hafnium nickel tin half-Heusler was studied in DFT (LDA), where its atomic volume equals 17.9 Å³ per atom. When it is measured, the volume is 18.77 Å³/atom (diffraction).

Rb2MnS2 (Ibam, orthorhombic) was studied in DFT (PBEsol), where its atomic volume equals 28.4 Å³ per atom. Measurements on it find a volume of 29.44 Å³/atom (diffraction).

SnCdO2 (P4mm, tetragonal) was studied in PBE+D3(BJ), where its atomic volume equals 16.8 Å³ per atom.

RbCuTiN2 (P-4m2) was studied in PET-OMat-S+D3(BJ) (machine-learned potential), where its atomic volume equals 16.4 Å³ per atom.

LiInBr2I2 (P2/m, monoclinic) ((100) biaxial strain, ε = +2%) was studied in PBE+D3(BJ), where its atomic volume equals 31.7 Å³ per atom.

As2TaNbO8 (Pm) was studied in DFT (PBE), where its atomic volume equals 13.2 Å³ per atom.

HZO (HfZrO4) (Pmmn, orthorhombic) (-1% strain applied along the [100] axis) was studied in DFT (LDA), where its atomic volume equals 10.6 Å³ per atom.

Within MACE-MPA-0 (machine-learned potential), GaAlO3 (Cm, monoclinic) (at 1.5 GPa) is found to have an atomic volume of 10.2 Å³ per atom.

Within DFT (PBE), Rb3Cl2Br (P-3m1, trigonal) is found to have an atomic volume of 33.8 Å³ per atom.

Within PBE+D3(BJ), Ga4TeSe3 (P-3m1, trigonal) (P-3m1 configuration, 0% heteroatomic pairs) is found to have an atomic volume of 25.9 Å³ per atom.

Within DFT (PBEsol), scandium aluminate (ScAlO3) (R32, rhombohedral) (+0.5% strain applied along the [0001] axis) is found to have an atomic volume of 10.1 Å³ per atom. In experiments on unstrained ScAlO3 (Pnma), the volume is 9.30 Å³/atom (293 K, diffraction).

Within PET-MAD-S 1.6 (machine-learned potential), TaSi2C3 (P3m1, trigonal) is found to have an atomic volume of 11.6 Å³ per atom.

Within MACE-MPA-0 (machine-learned potential), V6RuGe (Pm-3, cubic) is found to have an atomic volume of 13.2 Å³ per atom.

FePtPd2 (Fm-3m, cubic) (at 8 GPa) was studied in PET-OMat-S (machine-learned potential), where its atomic volume equals 14.4 Å³ per atom.

HfTi3N4 (C2/m, monoclinic) ((100) biaxial strain, ε = +2.4%) was studied in GFN1-xTB (tight binding), where its atomic volume equals 9.7 Å³ per atom.

TiWMo2Se6Te2 (Cm) (+1% biaxial strain in the (100) plane) was studied in PBE+D3(BJ), where its atomic volume equals 21.4 Å³ per atom.